First-principles data

* Rb2AuCuTe2, (100) film, about 8 Å thick (on the ordered crystal's own axes): HSE06 (remark: doubtful) spectral absorptance of the suspended film at a wavelength of 589 nm 0.812 %
* ordered In0.8Ga0.2P0.6Sb0.4 (space group I-4m2): r2SCAN lattice constant a 4.290 Å, unit cell dimension c 30.45 Å
* CrPd8 (space group I4/mmm), (110) surface, 11.6 Å film: r2SCAN (remark: not the ground state) magnetic moment per atom 0.28 Bohr magnetons per atom
* (100)-oriented AuNb2 surface (space group P4/nmm), 8.4 Å thick: r2SCAN γ_surf 2.18 J m⁻²
* (11-20)-oriented LaCsTe2 surface (space group R3m), 7.0 Å thick: SG4 VBM depth below vacuum 3.83 eV
* stibnite antimony trisulfide (space group Pnma): r²SCAN+rVV10+SOC computed widest DOS gap near the Fermi level E_F 1.406 eV, computed ε(lowest unoccupied) − ε(highest occupied) 1.406 eV [experimental value: band gap 1.7 eV (orthorhombic, 300 K)]
* HfSbTe4 (space group C2/m), 2D sheet, 1 monolayer: LDA average DOS within approximately ±0.2 eV of the Fermi level 0.438 states/eV per atom
* Ba2AgSi (space group R3m), (11-20) surface, 6.8 Å film: HSEsol average DOS within approximately ±0.2 eV of the Fermi level 0.400 states/eV per atom
* Bi2AuY, (101)-oriented film, film thickness ca. 8 Å, Miller indices {112} in the underlying tetragonal lattice, Sb substitution at the outermost Bi positions: PBEsol workfunction 4.26 eV
* NbMnAu2 (space group P4/mmm), neutral B interstitial, 32-atom cell: r2SCAN average DOS within approximately ±0.4 eV of the Fermi level 0.572 states/eV per atom, total spin magnetic moment of the cell 0.000 Bohr magnetons, largest single-site spin moment (m_max) 4.048 Bohr magnetons
* Sc4As3Se (space group Cmmm): HSE06 average DOS within approximately ±0.4 eV of the Fermi level 0.214 states/eV per atom
* (10-11)-oriented Ag3Te surface (space group P63/mmc), 10.6 Å thick: PBEsol workfunction 4.55 eV
* ZnP2 (space group Pna21), (100) surface, 4.6 Å film: HISS computed direct band gap 2.851 eV [experimental value: bulk ZnP2 (P41212): smallest direct gap 2.46 eV (optical spectra)]
* ordered Hf0.5Ti0.5WSi2 (space group Pm), Ta atom occupying a Ti lattice site, 1 of 4 replaced: r2SCAN lattice constant a 4.880 Å, unit-cell parameter b 4.027 Å, unit cell dimension c 6.118 Å, ⟨d⟩ from the doped site to its 7 NNs 2.702 Å, per-atom volume change ΔV/V_0 0.071 %
* TiNa2TeO6 (space group R-3), neutral Ti-on-Te antisite defect, 40-atom host supercell: r²SCAN+rVV10 computed widest DOS gap near the Fermi level E_F 2.095 eV, computed ε(lowest unoccupied) − ε(highest occupied) 0.000 eV
* AuTa8 (space group I4/mmm): PBEsol B_0 212 GPa
* Ba2Si (space group Pnma), (001) surface, 10.0 Å film: PBEsol computed E_g 0.16 eV
* BeLiAs (space group P63mc), neutral As vacancy, 72-atom host supercell: LDA total spin magnetic moment of the cell 0.997 Bohr magnetons, largest single-site spin moment (m_max) 0.129 Bohr magnetons
* K2NbSnO6 (space group Fm-3m), neutral Nb-on-Sn antisite, 40-atom cell: HSE06 average DOS within approximately ±0.4 eV of the Fermi level 0.353 states/eV per atom
* Sb2STe2 (space group P2/m): r²SCAN+D3(BJ) enthalpy of formation -0.16 eV per atom
* (100)-oriented Mo5W7 surface (space group C2/m), 20.0 Å thick: HSE12s computed E_g 0.00 eV
* AgLiMnAsTe4 (space group I-4): AM05 magnetic moment per atom 0.50 Bohr magnetons per atom
* NbMo2TiSe8 (space group Pmm2), P atom occupying a Se lattice site (next to 1 Mo and 2 Ti), 1 of 16 replaced: r²SCAN+rVV10 lattice constant a 3.417 Å, unit-cell parameter b 12.76 Å, unit cell dimension c 5.949 Å, ⟨d⟩ from the doped site to its 3 NNs 2.375 Å, per-atom volume change ΔV/V_0 1.227 %
* Ag2Au10La (space group P-1), neutral H at an interstitial site, 26-atom cell, μ_i = μ_i(pure element): r²SCAN+SOC (remark: doubtful: it includes the strain energy of another functional's geometry) formation energy 0.67 eV
* MnFe3Co3 (space group R3m), (11-20) surface, 3.7 Å film: PBEsol (remark: doubtful) magnetic moment per atom 2.05 Bohr magnetons per atom
* Co6TaTi5, (010)-oriented film, ≈12-Å-thick layer, film plane {110} in the underlying cubic frame, outermost Co exchanged for Pt: HSE06 computed E_g 0.00 eV
* BiIn5Ag2Ni2 (space group P3m1): HSE06 average DOS within approximately ±0.4 eV of the Fermi level 0.341 states/eV per atom
* (11-20)-oriented Sn3Ge4C surface (space group P3m1), 10.1 Å thick: r2SCAN workfunction 4.70 eV
* Pb8Cd2SeS5Te4 (space group Cm): HSE06 enthalpy of formation -0.50 eV per atom
* InZnBa2 (space group I4/mmm): PBEsol average volume per atom 34.4 A^3/atom
* SnNi2BaSb (space group P4/nmm), Mg atom occupying a Sn lattice site, 25% Mg doping: r²SCAN+SOC average DOS within approximately ±0.4 eV of the Fermi level 0.743 states/eV per atom
* SnHfO4 (space group Pmn21): r2SCAN lattice constant a 3.204 Å, unit-cell parameter b 9.588 Å, unit cell dimension c 4.798 Å